{"compound": "TaNbCP(112̄0) slab", "space_group": "P6̄m2, hexagonal", "system": "slab thickness = 6.1 Å", "method": "PBE", "WF [eV]": 4.41}
{"compound": "PbGeCSi", "space_group": "R3m", "system": "(11-20) surface, 5.7 Å film", "method": "PBE", "WF [eV]": 4.52}
{"compound": "CaC2-type LuC₂(100) slab", "system": "slab thickness = 3.5 Å", "method": "r2SCAN", "WF [eV]": 3.73}
{"compound": "Fe₃Co₂Ni(110) slab", "space_group": "P4/mmm, tetragonal", "system": "slab thickness = 8.1 Å", "method": "PBE", "WF [eV]": 4.77}
{"compound": "rock-salt SnTe(110) slab", "space_group": "Fm3̄m, cubic", "system": "slab thickness = 11.3 Å", "method": "MS2", "WF [eV]": 4.39, "expt.": "SnTe (Fm-3m): work function = 5.1 eV (8e+20 carriers per cm³, p-type, from Al-Al2O3-SnTe junction, tunnelling)"}
{"compound": "RuIr", "system": "(0001)-oriented slab, film thickness ca. 9 Å, {0001} surface in the underlying hexagonal setting", "method": "r2SCAN", "WF [eV]": 5.44}
{"compound": "In", "space_group": "Fm-3m", "system": "(110) surface, 8.5 Å film", "method": "BLYP", "WF [eV]": 3.15, "expt.": "In (I4/mmm): work function = 4.1 eV"}
{"compound": "Heusler MnNi₂Sb(110) slab", "space_group": "Fm3̄m, cubic", "system": "slab thickness = 8.4 Å", "method": "r2SCAN+rVV10", "WF [eV]": 4.44}
{"compound": "C54 TiSi2", "space_group": "Fddd", "system": "(010) surface, 8.2 Å film", "method": "PBE", "WF [eV]": 4.49, "expt.": "TiSi2 (Fddd): work function = 4 eV (approximate mid-value of reported values)"}
{"compound": "CsCl-type MgRh", "space_group": "Pm-3m", "system": "(110) surface, 6.6 Å film", "method": "PBE", "WF [eV]": 4.37}
{"compound": "ordered Zr₀.₅Ti₀.₅N(101̄0) slab", "space_group": "R3̄m, rhombohedral", "system": "slab thickness = 5.3 Å", "method": "RPBE", "WF [eV]": 3.14}
{"compound": "Bi2OS2", "system": "P substituting for S (1-fold site) in a sheet, 12.5% P", "method": "r2SCAN", "remark": "doubtful", "WF [eV]": 5.27}
{"compound": "ordered PtS₀.₅Se₀.₅Te", "space_group": "P3m1, trigonal", "system": "free-standing 2D crystal, 2-layer", "method": "PBE+D3(BJ)", "remark": "doubtful", "WF [eV]": 4.96}
{"compound": "Ta₂Nb₃CN₄(110) slab", "space_group": "I4/mmm, tetragonal", "system": "slab thickness = 8.8 Å", "method": "PBE", "WF [eV]": 3.10}
{"compound": "CaCo2As2", "system": "(101) film, about 7 Å thick (on the ordered crystal's own axes)", "method": "LDA", "WF [eV]": 4.70}
{"compound": "rock-salt YSb(001) slab", "space_group": "Fm3̄m, cubic", "system": "slab thickness = 9.2 Å", "method": "PBE", "WF [eV]": 4.05}
{"compound": "ReMoW₂S₈", "system": "free-standing 2D crystal", "method": "PBE", "WF [eV]": 4.18}
{"compound": "EuZn2P2", "space_group": "P-3m1", "system": "(11-20) surface, 8.0 Å film", "method": "PBEsol", "WF [eV]": 3.22}
{"compound": "KIn₂Ga₂(100) slab", "space_group": "I4/mmm, tetragonal", "system": "slab thickness = 11.5 Å", "method": "PBEsol", "WF [eV]": 3.60}
{"compound": "RhNiAl₂(110) slab", "space_group": "P4/mmm, tetragonal", "system": "slab thickness = 6.3 Å", "method": "revPBE", "WF [eV]": 4.52}
{"compound": "MoTe2", "space_group": "P21/m", "system": "sheet, 1 layer", "method": "r2SCAN+rVV10", "WF [eV]": 4.70, "expt.": "MoTe2 (1T' (monoclinic), P21/m): work function = 4.5 eV (film, UPS)"}
{"compound": "RuMnO₄(010) slab", "space_group": "Cmmm, orthorhombic", "system": "slab thickness = 6.4 Å", "method": "optB86b-vdW", "remark": "doubtful", "WF [eV]": 6.57}
{"compound": "NbWSi₄", "system": "(010)-oriented slab, film thickness ca. 12 Å, Miller indices {001} in the underlying tetragonal lattice, As substitution at the outermost Si positions", "method": "PBEsol", "WF [eV]": 4.78}
{"compound": "CoCuSi₂(010) slab", "space_group": "Pmn2₁, orthorhombic", "system": "slab thickness = 15.6 Å", "method": "PBE", "WF [eV]": 4.71}